DFT results

Calculations on AuCoCl₃ in No. 36 with PBEsol+DMFT yield a largest local d moment surviving at long times in the paramagnet of 2.872 μ_B and a largest unscreened (instantaneous) d-shell local moment of 2.897 μ_B.
Calculations on LuAsO₄ in No. 125 with DFT-r2SCAN yield a mean atomic volume of 11 Å^3/atom. In experiments on LuAsO4 (I41/amd), the volume is 12.53 Å³/atom (diffraction).
Calculations on Hf2Co3Ge in P63/mmc with DFT-PBEsol yield a formation enthalpy of -0.6 eV per atom.
Calculations on bcc Sn in Im-3m (at 4.5 GPa) with DFT (LDA) yield a calculated electronic band gap of 0.0 eV. When Sn (α (gray tin)) at ambient pressure is measured, the band gap is 0.0 eV.
Calculations on Sc₂Pt₈Bi in No. 123 with DFT-PBEsol yield a formation enthalpy of -0.8 eV per atom.
Calculations on Cr₂Ru in No. 227 with PET-OMat-S (machine-learned potential) yield a mean atomic volume of 12 Å^3/atom.
Calculations on La₄O₃ in No. 139 (+1% biaxial strain in the (001) plane) with DFT-PBEsol yield a calculated electronic band gap of 0.0 eV.
With rVV10, we obtain for C7H3F2N in P21/m (at 6 GPa) a conduction-band effective mass of 3.68 m0.
Calculations on TaMo3 in Fm-3m with PET-OMat-S (machine-learned potential) yield a compression modulus of 236 GPa.
Calculations on BaYTi₂O₆ in No. 123 with DFT-PBEsol yield a mean atomic volume of 12 Å^3/atom.
With RPA@r2SCAN, we obtain for Na₂SrO₂ in No. 164 (remark: doubtful: it includes the strain energy of another functional's geometry) a formation enthalpy of -2.1 eV per atom.
Calculations on MnAlSi in No. 62 with DFT-r2SCAN (remark: doubtful) yield a conduction-band effective mass of 1.06 m0.